| formula | space group | case | theory | remark | result | expt. |
|---|---|---|---|---|---|---|
| zinc-blende AlAs | F-43m | -1.6% uniaxial strain along [001] | PET-OMAD-S (machine-learned potential) | without LO-TO splitting | top zone-centre optical mode 353 cm^-1 | unstrained AlAs (zinc blende, F-43m): highest zone-centre phonon = 363 cm⁻¹ (Raman) |
| fcc iridium | Fm-3m | - | GGA-PBEsol | - | calculated band gap E_g 0.00 eV | band gap = 0 eV (a metal, no gap) |
| delta-titanium hydride | - | pressurized to 4.5 GPa | GGA-PBEsol | without LO-TO splitting | top zone-centre optical mode 1350 cm^-1 | - |
| CaAg | P4/mmm | - | GGA-PBEsol | - | average volume per atom 24.1 Å³ per atom | CaAg (Cmcm): volume = 27.05 Å³/atom (diffraction) |
| TaTiC₂ | P4/nmm | 2:2 superlattice | GGA-PBE | - | density of states within about 0.4 eV of the Fermi energy 0.264 states/eV per atom | - |
| NiGa₂ | P-3m1 | - | GGA-PBEsol | without LO-TO splitting | top zone-centre optical mode 246 cm^-1 | - |
| A-type Y2O3 | P-3m1 | - | GGA-PBEsol | without LO-TO splitting | top zone-centre optical mode 504 cm^-1 | Y2O3 (Ia-3): highest zone-centre phonon = 592 cm⁻¹ (powder, Raman) |
| B1 barium telluride | - | - | MACE-MPA-0 (machine-learned potential) | - | average volume per atom 44.4 Å³ per atom | volume = 42.62 Å³/atom (diffraction) |
| half-Heusler TiNiGe | F-43m | - | PET-OMAD-S (machine-learned potential) | - | shear modulus (VRH average) 82.63 GPa; aggregate Young's modulus Y (VRH) 209.2 GPa; elastic stiffness constant C11 249.9 GPa; elastic stiffness constant C12 98.46 GPa; elastic stiffness constant C44 87.61 GPa; VRH Poisson's ratio 0.266 | - |
| Li₃Au | Fm-3m | -3% uniaxial strain parallel to [001] | GGA-PBEsol | - | average volume per atom 15.0 Å³ per atom | unstrained Li3Au (Fm-3m): volume = 15.64 Å³/atom (diffraction) |
| rock-salt magnesium oxide | - | applied [001]–[110] shear of +3.38% | GGA-PBEsol | - | average nearest-neighbor distance 2.108 Å; minimum first-shell coordination distance d_min of Mg 2.108 Å; longest Mg–X distance (X = first-shell neighbor) 2.109 Å | - |
| rock-salt RbBr | Fm-3m | - | GGA-PBEsol | - | bulk modulus B_0 14 GPa | bulk modulus = 13 GPa (polycrystal, 298 K) |
| LuZnSn | F-43m | with the lattice vectors of LuAuSn | r²SCAN | - | density of states within about 0.2 eV of the Fermi energy 0.527 states/eV per atom; ⟨v_F⟩ 6.470 10⁵ m/s | - |
| zinc-blende indium phosphide | - | +1.5% uniaxial strain parallel to [001] | GFN1-xTB (tight binding) | - | average volume per atom 26.8 Å³ per atom | unstrained InP (F-43m): volume = 25.27 Å³/atom (diffraction) |
| zinc-blende cadmium sulfide | F-43m | +4.5% biaxial (001) strain at constant perpendicular cell length | GLLB-SC | - | calculated band gap E_g 2.01 eV | unstrained CdS (sphalerite, F-43m): band gap = 2.42 eV (298 K) |
| alpha-GeTe | R3m | -1% biaxial strain in the (0001) plane | LDA | - | calculated minimum direct band gap 0.774 eV | - |
| Ta₃Ru₂Al | P4/mmm | - | GGA-PBEsol | - | ΔE_f -0.23 eV per atom | - |
| TiTaRu₂ | P4/mmm | - | GGA-PBEsol | - | density of states within about 0.2 eV of the Fermi energy 0.779 states/eV per atom; ⟨v_F⟩ 3.237 10⁵ m/s; shear modulus (VRH average) 82.94 GPa; aggregate Young's modulus Y (VRH) 224.1 GPa; elastic stiffness constant C11 370.0 GPa; elastic stiffness constant C12 154.6 GPa | - |
| zinc-blende boron arsenide | - | - | PET-OMAD-S (machine-learned potential) | - | VRH Poisson's ratio 0.183; longitudinal wave velocity of the polycrystalline aggregate 7.289 km s⁻¹; v_t (polycrystal) 4.542 km s⁻¹; elastic Debye temperature θ_D 623.8 K | Poisson's ratio = 0.22 (cubic), Debye temperature = 800 K (zincblende) |
| Na2PtH4 | I4/mmm | +1% biaxial strain in the (001) plane | PET-OMAD-S (machine-learned potential) | - | strain energy E_s 0.459 meV atom⁻¹; avg. in-plane stress (+ = tension) 0.570 GPa | - |
| tetragonal platinum(II) sulfide | - | pressurized to 5 GPa | GGA-PBEsol | - | bulk modulus B_0 172 GPa | - |
| BaSn | Cmcm | - | TPSS | - | density of states within about 0.2 eV of the Fermi energy 0.444 states/eV per atom; ⟨v_F⟩ 2.953 10⁵ m/s | - |
| Rb2PtSi2 | P-3m1 | - | r²SCAN | - | average volume per atom 40.8 Å³ per atom | - |
| ZnInGaSe₄ | I-4 | - | LDA | - | harmonic mean of the directional hole effective masses 0.221 m_0; shear modulus (VRH average) 24.12 GPa; aggregate Young's modulus Y (VRH) 61.40 GPa; elastic stiffness constant C11 66.87 GPa; elastic stiffness constant C12 41.58 GPa; elastic stiffness constant C13 32.06 GPa | - |